| Crystal | Symmetry | Case | Method | Remark | Calculated direct gap Eg,dir [eV] | experiment |
|---|---|---|---|---|---|---|
| CsHgFCl2 (010) | P2_1/m | d_slab = 6.7 Å | hybrid DFT (HSE06) | doubtful: the cells may differ in a second way, such as a distortion that only some of them made, so their differences needn't come from the stated change | 4.478 | - |
| zinc aluminum selenide (101) | I-42m | d_slab = 9.7 Å | sX-LDA | - | 2.664 | ZnAl2Se4 (I-4): band gap 3.52 eV (at 13 K, by optical spectroscopy, on a single crystal) |
| Sn2GeSiO8 (100) | Imm2 | d_slab = 9.7 Å | DFT (r2SCAN) | - | 1.920 | - |
| CuP2BiSe6 | R-3 | 2D form, N = 2 layers | HSE06+D3 | - | 2.537 | bulk CuP2BiSe6 (P-31c): band gap 1.2 eV (powder, 295 K, diffuse reflectance) |
| CsAsH2 | Cm | (010) surface, 5.9 Å film | DFT (r2SCAN) | - | 2.401 | - |
| α-thorium tetrachloride (110) | - | d_slab = 9.1 Å | DFT (r2SCAN) | - | 4.392 | - |
| Ga5N2P2Sb (11-20) | R3m | d_slab = 7.3 Å | hybrid DFT (HSE06) | - | 0.639 | - |
| Mg2CdS3 | Fdd2 | (010) surface, 6.0 Å film | hybrid DFT (HSE06) | - | 3.707 | - |
| RbTlAu2I4 (001) | I222 | d_slab = 13.0 Å | HISS+SOC | - | 3.459 | - |
| GeSi5 (10-11) | R32 | H-passivated thin film, t = 11.1 Å | HISS | - | 2.470 | - |
| BaAuSbTe3 | P2_1/m | - | hybrid DFT (HSE06) | - | 0.794 | - |
| InGaS2 | C2/c | (100) surface, 11.7 Å film | HISS | - | 0.649 | - |
| ZnBi2F8 (010) | C2/m | d_slab = 11.0 Å | hybrid DFT (HSE06) | doubtful: the cell may not be fully relaxed | 5.744 | - |
| InAlPSb | R3m | (11-20) surface, 6.3 Å film | DFT (LDA) | - | 0.343 | - |
| SrTiN2 | - | (100) film, about 10 Å thick, with Zr for the outermost Ti | DFT (r2SCAN) | - | 1.420 | - |
| mercury selenide (100) | Pmmn | d_slab = 6.5 Å | hybrid DFT (HSE06) | - | 1.420 | bulk HgSe (F-43m): band gap 0.0 eV (zero-gap material) |